{"compound": "GaCuOSe", "space_group": "R3m", "system": "at 1.5 GPa", "method": "GGA-PBEsol", "density of states within about 0.2 eV of the Fermi level [states/eV per atom]": 0.389, "mean Fermi velocity [10⁵ m/s]": 3.054}
{"compound": "half-Heusler yttrium palladium bismuthide", "method": "CHGNet 0.3.0+D3(BJ) (machine-learned potential)", "lowest optical phonon at the zone centre (negative if imaginary) [cm⁻¹]": 96.04}
{"compound": "MoW2Ta2N5", "space_group": "C2", "method": "GGA-PBE", "density of states within about 0.2 eV of the Fermi level [states/eV per atom]": 0.412}
{"compound": "BiGaRu3Y", "space_group": "P-6m2", "method": "GGA-PBEsol", "density of states within about 0.2 eV of the Fermi level [states/eV per atom]": 1.095, "largest spin moment on one atom [μB]": 0.231}
{"compound": "NbTaK2O6", "space_group": "P4/mmm", "system": "at 8 GPa", "method": "rev-vdW-DF2", "remark": "doubtful", "hole mass (harmonic mean over directions) [m_e]": 1.489}
{"compound": "Ga2In4P3As3", "space_group": "Cm", "method": "GGA-PBEsol", "shortest distance from In to its first shell of neighbours [Å]": 2.530, "longest distance from In to its first shell of neighbours [Å]": 2.617}
{"compound": "potassium niobate", "space_group": "Pm-3m", "system": "biaxial ε∥ = +2.25%, (001) plane", "method": "AM05", "energy relative to the unstrained cell [meV/atom]": 15.98, "mean in-plane stress, positive in tension [GPa]": 9.037}
{"compound": "SnGeSb4Te8", "system": "two-dimensional (2D) nanosheet", "method": "HSE03", "calculated band gap [eV]": 0.70}
{"compound": "InSc6N7", "space_group": "Immm", "method": "SevenNet-0+D3(BJ) (machine-learned potential)", "formation energy [eV/atom]": -1.81}
{"compound": "Pt3TiSi4", "space_group": "Pm", "system": "at 3 GPa", "method": "GGA-PBE", "density of states within about 0.2 eV of the Fermi level [states/eV per atom]": 0.567}
{"compound": "Na4PbO4", "space_group": "P-1", "method": "PBE0@PBE", "calculated band gap [eV]": 3.55}
{"compound": "CrCTe", "space_group": "Pmn21", "system": "-2% biaxial strain in the (010) plane", "method": "LDA", "magnetic moment [μB/atom]": 0.74}
{"compound": "double perovskite strontium copper tungstate", "system": "-1.5% uniaxial strain parallel to [100]", "method": "SevenNet-0 (machine-learned potential)", "volume [Å³/atom]": 12.9, "lab value": "unstrained Sr2CuWO6 (I4/m): volume = 12.40 Å³/atom (diffraction)"}
{"compound": "Al2PN", "space_group": "P-4m2", "method": "GGA-PBEsol", "remark": "doubtful", "density of states within about 0.2 eV of the Fermi level [states/eV per atom]": 0.086}
{"compound": "A15 NiV3", "method": "GGA-PBEsol", "density of states within about 0.2 eV of the Fermi level [states/eV per atom]": 1.393}
{"compound": "TiMoCSi", "space_group": "R3m", "system": "+1.2% shear strain between [11-20] and [1-100]", "method": "r²SCAN", "density of states within about 0.2 eV of the Fermi level [states/eV per atom]": 0.733, "mean Fermi velocity [10⁵ m/s]": 3.543, "energy relative to the unstrained cell [meV/atom]": 0.367, "shear stress [GPa]": 0.767}